First-principles data

Crystal	Symmetry	Case	Theory	Remark	Result	lab value
N2PRb	I4/mcm	-	PET-OMat-S+D3(BJ) (machine-learned potential)	-	formation energy 0.00 eV/atom	-
Cd3ZnS2Se2	P3m1	-	PBEsol+D3	-	volume 24.6 Å³/atom	-
Pd2Ta5	I4/mmm	-	EAM (force field)	without LO-TO splitting	highest zone-center phonon 158 cm-1	-
β-tellurium trioxide	-	biaxially strained by -3% in the (0001) plane	SOGGA11-X	-	volume 10.9 Å³/atom	unstrained TeO3 (R-3c): volume 11.27 Å³/atom (diffraction)
AsBaNi2Sb	I4mm	-	PBEsol+SOC	-	density of states within about 0.2 eV of the Fermi level 0.716 states/eV per atom	-
CuGe2InO6	R3	-	HSE06 hybrid DFT	doubtful	calculated band gap 0.42 eV	-
VPt2Ni2	C2/m	-	DFT-LDA	-	density of states within about 0.2 eV of the Fermi level 1.350 states/eV per atom	-
AgBr3Pb	Pm	biaxially strained by +2.4% in the (001) plane	r²SCAN+rVV10	-	calculated band gap 2.60 eV	-
lithium zinc phosphate (LiZnPO4)	I-4	uniaxially strained by +1% along [100]	r2SCAN meta-GGA	-	lowest optical phonon at the zone centre (negative if imaginary) 172.5 cm⁻¹; mean electronic relative permittivity 2.592; long-wavelength refractive index (mean over directions) 1.610	-
YZn5	P6/mmm	-	r2SCAN meta-GGA	-	calculated band gap 0.00 eV	-
CoH6Lu	R-3m	biaxially strained by +1.5% in the (0001) plane	r2SCAN meta-GGA	-	lattice constant a 4.263 Å; lattice constant c 10.87 Å; density 6.990 g/cm³; mean distance to the nearest neighbour 1.606 Å; shortest distance from Lu to its first shell of neighbours 2.345 Å; longest distance from Lu to its first shell of neighbours 2.345 Å	-
AgBaLa2	P4mm	-	optPBE-vdW	-	density of states within about 0.2 eV of the Fermi level 1.346 states/eV per atom; mean Fermi velocity 2.626 10⁵ m/s	-
AsLaORh	P4/nmm	-	r²SCAN+rVV10	-	formation energy -2.19 eV/atom	-
AlInN2	R3m	biaxially strained by -0.8% in the (10-10) plane	DD-RSH-CAM	-	calculated smallest direct gap 2.164 eV	Al0.5In0.5N (alloy, wurtzite, P63mc): optical gap 2.56 eV (film, sputtered on sapphire, degenerate n-type 10^20-10^21 cm-3, Burstein-Moss shifted)
mercurous nitrite (HgNO2)	P2_1/c	under 3 GPa pressure	r²SCAN+D3(BJ)	without LO-TO splitting	highest zone-center phonon 1460 cm-1	-
NZnZr2	P6_3/mmc	-	DFT (PBEsol)	-	resistivity at 300 K 41.0 μΩ cm	-
Au2Sn	I4/mmm	-	LDA (VWN)+SOC	-	density of states within about 0.2 eV of the Fermi level 0.284 states/eV per atom	-
Ge2Si2VW	P4mm	-	MS-PBEl	-	density of states within about 0.2 eV of the Fermi level 0.322 states/eV per atom	-
scheelite strontium tungstate	-	uniaxially strained by +0.75% along [110]	SOGGA	-	calculated smallest direct gap 4.471 eV	-
Ga3Al3TeSe2S3	P31m	+1% biaxial strain in the (0001) plane	rVV10	-	energy relative to the unstrained cell 1.600 meV/atom; mean in-plane stress, positive in tension 1.009 GPa	-
KTe2Y	R-3m	-	PET-OMAD-S (machine-learned potential)	-	elastic Debye temperature 199.4 K	-
AlMnPdRu	F-43m	-	DFT (PBEsol)	not the ground state	density 8.907 g/cm³; mean distance to the nearest neighbour 2.597 Å; lattice constant a 5.998 Å; mean distance from the Pd site to its 8 nearest neighbours 2.597 Å	-
AsAuCa2	Fm-3m	-	r2SCAN meta-GGA	-	volume 23.6 Å³/atom	-
KGaO2	Pna21	-	DFT (PBEsol)	-	volume 15.3 Å³/atom	KGaO2 (Pbca): volume 15.07 Å³/atom (diffraction)